Simulation summary

FePt2Ni9 (P4/mmm) (+2% uniaxial strain along [001]) was studied in r2SCAN, where its net magnetization equals 0.88 μB per atom.
Mn$_{2}$La$_{2}$O$_{3}$Se$_{2}$ (I4/mmm, no. 139) was studied in MS2, where its net magnetization equals 0.00 μB per atom.
MnCoS (F-43m) (at 6 GPa) was studied in LDA, where its net magnetization equals 1.33 μB per atom.
AlCo$_{2}$Mo (P4/mmm, no. 123) (in the TiCo$_{2}$Al lattice) was studied in PBEsol, where its net magnetization equals 0.70 μB per atom.
FeTi$_{3}$Mg$_{2}$C (Fd$\bar{3}$m, no. 227) was studied in PBE, where its net magnetization equals 0.21 μB per atom.
Zn$_{3}$Cu$_{2}$O$_{5}$ (Imm2, no. 44) was studied in PBE, where its net magnetization equals 0.19 μB per atom.
Within r2SCAN, Pb2FeNbO6 (Pmm2) (spins alternating (001) planes) is found to have a net magnetization of 0.00 μB per atom.
Within LDA, a 2D sheet of MnPTe$_{3}$ (+3% in-plane biaxial strain) is found to have a net magnetization of 0.32 μB per atom.
Within LDA, copper chromium disulfide (R3m, no. 160) (-2% equibiaxial strain in (0001)) is found to have a net magnetization of 0.74 μB per atom.
Ru$_{2}$LaNaO$_{6}$ (P4/mmm, no. 123) was studied in r2SCAN (remark: doubtful), where its net magnetization equals 0.40 μB per atom.
Within LDA, Ni$_{3}$Co$_{2}$Fe (P4mm, no. 99) is found to have a net magnetization of 1.23 μB per atom.
Within PBEsol, iron palladium (R$\bar{3}$m, no. 166) is found to have a net magnetization of 1.60 μB per atom. When Fe0.5Pd0.5 (alloy, Fm-3m) is measured, the saturation moment per atom is 1.604 μB.
Fe$_{2}$BiLaO$_{6}$ (R3, no. 146) was studied in HSE06, where its net magnetization equals 1.00 μB per atom.
MoVS4 (P-6m2) (+1.5% biaxial strain in the (0001) plane) was studied in r2SCAN, where its net magnetization equals 0.16 μB per atom.
A 2D sheet of NiCoBr$_{4}$ (+2.25% in-plane biaxial strain) was studied in LDA, where its net magnetization equals 0.80 μB per atom.
Within RPBE, CuCo (P$\bar{6}$m2, no. 187) (uniaxial strain ε = +2% along [11$\bar{2}$0]) is found to have a net magnetization of 0.82 μB per atom.
iron dichloride (C2/m, no. 12) (uniaxial strain ε = +1.5% along [010]) was studied in r2SCAN (remark: not the ground state), where its net magnetization equals 0.00 μB per atom. As measured, unstrained FeCl2 (R-3m) has a saturation moment per atom of 1.467 μB (single crystal, in a saturating field, 4.2 K, saturation magnetisation above the metamagnetic transition).
Within PBEsol, trirutile cobalt(II) tantalate (ferromagnetic (001) planes stacked antiferromagnetically) is found to have a net magnetization of 0.00 μB per atom.
MnFe2Ni9 (Cmmm) (-0.8% biaxial strain in the (001) plane) was studied in LDA, where its net magnetization equals 1.15 μB per atom.
CrCs$_{3}$Ge$_{2}$O$_{7}$ (C2/c, no. 15) was studied in r2SCAN, where its net magnetization equals 0.00 μB per atom.
NiY$_{3}$B$_{4}$ (Immm, no. 71) was studied in PBE, where its net magnetization equals 0.00 μB per atom.
Within PBE, NaLiVO2 (Pm) is found to have a net magnetization of 0.00 μB per atom.
Within optB88-vdW, MnNiSrAs$_{2}$ (I$\bar{4}$m2, no. 119) is found to have a net magnetization of 0.59 μB per atom.
MnCdPI (Cm, no. 8) (-1% equibiaxial strain in (001)) was studied in optB86b-vdW, where its net magnetization equals 0.00 μB per atom.